## NiPtCoRu(110) surface in P4mm, d_slab = 3.7 Å
PBEsol results
work function: 5.23 eV

## hcp aluminum(11-20) surface in P6_3/mmc, d_slab = 10.0 Å
PBE results
work function: 4.07 eV
experimental value: Al (Fm-3m): work function 4.25 eV

## TiRuO4 in Cmmm, (010) surface, 13.2 Å film
r²SCAN results
work function: 5.99 eV

## BiNbCl in P3m1, sheet, 2-layer slab
LDA results
work function: 4.09 eV

## C40 niobium disilicide(0001) surface in P6_222, d_slab = 10.9 Å
LDA results
work function: 4.32 eV
experimental value: NbSi2 (P6222): work function 4.2 eV

## TiZrN(100) surface in Cmmm, d_slab = 13.9 Å
r2SCAN+SOC results
work function: 3.61 eV

## CuAl7 in R-3m, (11-20) surface, 7.1 Å film
PBE results
work function: 4.03 eV

## V2AlC MAX phase in P63/mmc, (10-10) surface, 12.5 Å film
PBEsol results
work function: 3.90 eV

## Cu2NiCo3(100) surface in C2/m, d_slab = 8.3 Å
LDA results
work function: 5.23 eV

## HfMoN2 in P-6m2, (11-20) surface, 7.3 Å film
PBE results
work function: 4.08 eV

## Ti3MoSi2C6 in C2, (100) surface, 4.8 Å film
r2SCAN+D3(BJ) results
work function: 4.25 eV

## fcc Ir in Fm-3m, (111) surface, 6.7 Å film
PBE results
work function: 5.35 eV
experimental value: work function 5.76 eV (fcc, (111) face, listed as experimental)

## WTaGe2Si2(100) surface in C2/m, d_slab = 8.2 Å
PBE results
work function: 4.32 eV

## B32 ZnLi(111) surface, d_slab = 3.5 Å
r²SCAN results
work function: 2.93 eV

## Al2RuCo(110) surface in P4/mmm, d_slab = 4.1 Å
PW91 results
work function: 4.55 eV

## Nb2ZrHf2S10, sheet
RPBE results
work function: 5.58 eV

## Be2CaGe2(100) surface in P4/nmm, d_slab = 4.0 Å
PBE results
work function: 3.80 eV

## Ni2GeSi(010) surface in P2_1/m, d_slab = 3.4 Å
r²SCAN results
work function: 4.70 eV

## ScMg3(111) surface in Pm-3m, d_slab = 10.3 Å
revPBE results
work function: 3.59 eV

## W2TaTi(010) surface in Cmm2, d_slab = 9.2 Å
PBE results
work function: 4.69 eV

## niobium disulfide (NbS2), neutral S-site vacancy (V_S) in a sheet, cell size N_atoms = 36
WC results
work function: 5.93 eV

## PdCo(11-20) surface in P-6m2, d_slab = 7.9 Å
PBEsol results
work function: 4.71 eV

## Fe2LaGe2(101) surface in I4/mmm, d_slab = 3.8 Å
PBEsol results
remark: doubtful
work function: 4.74 eV

## AlCuNi(100) surface in Imm2, d_slab = 6.8 Å
PBE results
work function: 4.33 eV